Simulation summary

formula; symmetry; system; theory; remark; atomic volume [Å3/atom]; expt.
V8TeSe3; I4mm, No. 107; -; r2SCAN+D3(BJ); -; 16.2; -
CuPtBa2; R3m, No. 160; -; PBEsol; -; 34.8; -
Mg2CaPAs; P3m1, No. 156; -; LDA; -; 21.3; -
SiO2; Cc; -; mBEEF; -; 15.2; volume 14.65 Å³/atom (diffraction)
ScCo2Hf; Fm-3m; -; PBEsol; -; 14.9; -
PbMg4Te3Se2; C2/m; -; r²SCAN; -; 25.7; -
NiIr2; P-3m1, No. 164; uniaxially strained by -1% along [11-20]; r²SCAN; -; 13.1; -
ScRh2NiB; P4/mmm; +3% biaxial strain in the (110) plane; rev-vdW-DF2; -; 13.5; -
GaSb4P2As3; Imm2; -; r²SCAN; -; 27.9; -
CuCrTe4; P2/m, No. 10; biaxial ε_∥ = +1.5%, (100) plane; PBEsol; -; 25.1; -
post-perovskite MgGeO3; Cmcm; -0.5% biaxial strain in the (100) plane; rigid-ion Morse (force field); -; 9.3; unstrained MgGeO3 (C2/c): volume 10.88 Å³/atom (293 K, diffraction)
SiGeO4; P1; -; MACE-MPA-0 (machine-learned potential); -; 14.0; -
MoWSe4; Cm, No. 8; 2 GPa; PET-OMAD-S+D3(BJ) (machine-learned potential); -; 18.2; -
RuTi3; P4/mmm, No. 123; -; OFR2; -; 15.6; -
Bi2Te2O7; C2/m, No. 12; uniaxially strained by +2% along [100]; PBEsol; -; 16.3; -
orthorhombic Sb2Se3; Pnma; -3% biaxial strain in the (010) plane; HSE06+D3; -; 26.3; unstrained Sb2Se3 (Pnma): volume 26.92 Å³/atom (diffraction)
LaRuCoB2; I-4m2; -; PBEsol; -; 14.2; -
LiNi2Au9; P-3m1; -; r²SCAN; -; 16.0; -
TiScNO2; I2_12_12_1, No. 24; -; PBEsol; -; 10.6; -
ZrIrAgIn; F-43m; -; HSE06; -; 18.1; -
AlIn2ScN4; Amm2, No. 38; -; PET-MAD-S 1.6 (machine-learned potential); -; 13.9; -
Pb6SnS3Te4; Cm, No. 8; -; PET-MAD-S 1.6 (machine-learned potential); -; 32.4; -
Al3GaHf2; R-3m, No. 166; -; PET-OMAD-S (machine-learned potential); -; 16.7; -
Na2Cs4PAs; P-6m2, No. 187; -; r2SCAN+SOC; -; 39.8; -
GaAgSc; P-6m2, No. 187; -; r²SCAN; -; 18.4; -
InGa2AlAs4; Pmm2; +0.8% biaxial strain in the (100) plane; r2SCAN+D3(BJ)-ATM; -; 24.1; -
InSnRbCl6; P312, No. 149; -; HSE06; -; 34.7; -
Bi2CsF7; Cmmm, No. 65; 7.5 GPa; AM05; -; 17.6; -
Zn2PdBa; R-3m, No. 166; biaxial ε_∥ = +2.4%, (0001) plane; PET-OMAD-S (machine-learned potential); -; 24.1; -
InKO2; P6_3/mmc, No. 194; -; LDA; -; 13.9; -
Al4SeS3H4; P1, No. 1; -; optB88-vdW; doubtful: the cell isn't fully relaxed; 19.6; -
tetrapalladium sulfide; P-42_1c, No. 114; uniaxially strained by +3.6% along [100]; r2SCAN+SOC; -; 15.1; -